GaN [R-3m], (11-20) surface, 6.3 Å film
functional: DFT-PBEsol
IP: 4.30 eV
experiment: GaN (P63mc): ionisation energy 7.5 eV (p-type; sum of electron affinity and band gap)

W2SSe3 [P3m1]
functional: HSEsol
calculated maximum gap around the Fermi energy: 1.341 eV
calculated energy separation between the highest filled and lowest empty states: 1.341 eV

Ag [R-3m], (10-11) surface, 7.4 Å film
functional: DFT-PBEsol
work function φ: 4.54 eV
experiment: Ag (phase not stated): work function 4.64 eV (one particular crystal face)

Cd<sub>4</sub>TeS<sub>3</sub> [P-43m]
functional: HSE06@PBE
calculated band-gap energy: 1.55 eV

PtNiSi<sub>2</sub> [Pmn2<sub>1</sub>]
functional: DFT-PBE
cell length a: 3.498 angstrom
b: 5.422 angstrom
unit cell dimension c: 5.856 angstrom
D<sub>calc</sub>: 9.268 g/cm^3
mean NN distance: 2.367 angstrom
minimum distance between any two atoms: 2.364 angstrom

Cd<sub>5</sub>HgS<sub>5</sub>Se [P31m]
functional: DFT-HSE06
calculated maximum gap around the Fermi energy: 1.770 eV
calculated energy separation between the highest filled and lowest empty states: 1.770 eV

2H-NbSe<sub>2</sub>, freestanding sheet, 1L
functional: rev-vdW-DF2
N(E) within ~0.2 eV of E<sub>F</sub>: 0.934 states/eV per atom

ScNbSe<sub>4</sub> [P2/m]
functional: DFT-r2SCAN
remark: doubtful: it includes the strain energy of another functional's geometry
formation enthalpy: -1.26 eV/atom

PdSeS (010) surface [P2<sub>1</sub>2<sub>1</sub>2<sub>1</sub>], 8.7 Å thick film
functional: DFT-PBEsol
mean NN distance: 2.266 angstrom
vertical distance between the film's topmost and bottommost nuclei: 7.500 angstrom
minimum distance between any two atoms: 2.209 angstrom

Pb<sub>3</sub>GeSSe<sub>2</sub>Te, freestanding sheet
functional: DFT-PBE
mean NN distance: 2.749 angstrom
thickness between the outermost atoms: 3.141 angstrom
cell length a: 4.326 angstrom
b: 8.702 angstrom
mean separation ⟨d⟩ between lead and its 5 closest neighbors: 3.064 angstrom
mean separation ⟨d⟩ between germanium and its 5 closest neighbors: 2.867 angstrom

SnTiO4 [I41md], (110) surface, 9.5 Å film
functional: rVV10
IP: 7.92 eV

HfSn<sub>3</sub>S<sub>5</sub>Se<sub>2</sub>Te [P1]
functional: DFT-PBE
mean separation ⟨d⟩ between hafnium and its 6 closest neighbors: 2.663 angstrom

β-GaS [P6<sub>3</sub>/mmc], neutral antisite sulfur on the gallium sublattice, 32-atom host supercell, S-rich regime
functional: PBE+D3(BJ)
defect formation enthalpy ΔH<sub>f</sub>: 1.11 eV

Ga<sub>2</sub>SeS [P6<sub>3</sub>mc], freestanding sheet, thickness of 2 layers
functional: HSE06@PBE
remark: doubtful
IP: 5.91 eV

CaAl<sub>2</sub>Ge<sub>2</sub> (11-20) surface [P-3m1], 6.3 Å thick film
functional: PBEsol+D3(BJ)
calculated band-gap energy: 0.00 eV

MoReS<sub>4</sub> [Cm], freestanding sheet, 1L
functional: DFT (LDA)
formation enthalpy: -0.78 eV/atom

SbSeI [Pnma], neutral fluorine at an interstitial site, 24-atom supercell, referenced to the pure elements
functional: SevenNet-0 (machine-learned potential)
remark: doubtful: it includes the strain energy of another functional's geometry
defect formation enthalpy ΔH<sub>f</sub>: -1.77 eV

In<sub>3</sub>Ga<sub>2</sub>As<sub>5</sub> (010) surface [Cm], 4.2 Å thick film
functional: DFT-PBE
IP: 5.15 eV

W<sub>3</sub>MoSe<sub>8</sub> [Pmm2], substitutional bromine on the selenium site (site 4 of 4), with 6.25% bromine
functional: DFT (LDA)
remark: doubtful
net spin magnetic moment per cell: 0.006 μB
largest local magnetic moment (spin contribution): 0.003 μB

Mg<sub>2</sub>Cd<sub>2</sub>SnSiO<sub>8</sub> [Imm2]
functional: DFT-r2SCAN
calculated band-gap energy: 2.02 eV

NbWSSe<sub>3</sub> [Pmm2], substitutional vanadium on the niobium site (next to 4 S and 2 Se), sublattice concentration 1/4
functional: r²SCAN+rVV10
remark: doubtful: the cells may differ in a second way, such as a distortion that only some of them made, so their differences needn't come from the stated change
N(E) within ~0.4 eV of E<sub>F</sub>: 0.368 states/eV per atom

AlGa<sub>5</sub>P<sub>2</sub>As<sub>4</sub> [P1]
functional: DFT-PBEsol
volume: 21.8 Å^3/atom

α-GeS, freestanding sheet, 1L
functional: HSE06@PBE
calculated band-gap energy: 2.27 eV
experiment: GeS (Pnma): band gap 1.6 eV (nanostructure, 60 layers, absorption edge)

bcc Ta (110) surface, 7.0 Å thick film
functional: DFT-PBEsol
mean NN distance: 2.782 angstrom
vertical distance between the film's topmost and bottommost nuclei: 4.493 angstrom
minimum distance between any two atoms: 2.782 angstrom

WC-type NbN (11-20) surface, 8.8 Å thick film
functional: PET-MAD-S 1.6 (machine-learned potential)
γ<sub>surf</sub>: 3.30 J/m²

SnPb<sub>3</sub>O<sub>4</sub> [I4mm], freestanding sheet, thickness of 2 layers
functional: HSE06@PBE
calculated band-gap energy: 2.33 eV

MgCdF<sub>4</sub> (100) surface [Cmmm], 7.0 Å thick film
functional: DFT (LDA)
remark: doubtful: it includes the strain energy of another functional's geometry
γ<sub>surf</sub>: 0.83 J/m²

Al<sub>3</sub>InPAs<sub>3</sub> [Amm2], neutral antisite arsenic on the indium sublattice, supercell size: 32 atoms
functional: DFT-PBEsol
calculated maximum gap around the Fermi energy: 0.284 eV
calculated energy separation between the highest filled and lowest empty states: 0.284 eV

SnGeO<sub>4</sub> [Pmn2<sub>1</sub>]
functional: DFT (LDA)
calculated maximum gap around the Fermi energy: 0.409 eV
calculated energy separation between the highest filled and lowest empty states: 0.409 eV

Na2NBr [P-6m2]
functional: DFT-PBEsol
N(E) within ~0.4 eV of E<sub>F</sub>: 0.320 states/eV per atom

Si<sub>7</sub>C [P-43m]
functional: DFT-PBE
D<sub>calc</sub>: 2.462 g/cm^3
mean NN distance: 2.142 angstrom
cell length a: 5.201 angstrom
mean separation ⟨d⟩ between carbon and its 4 closest neighbors: 2.024 angstrom
mean separation ⟨d⟩ between silicon and its 4 closest neighbors: 2.293 angstrom

CsI<sub>3</sub> (001) surface [Pnma], 10.5 Å thick film
functional: PW91
electron affinity χ: 4.25 eV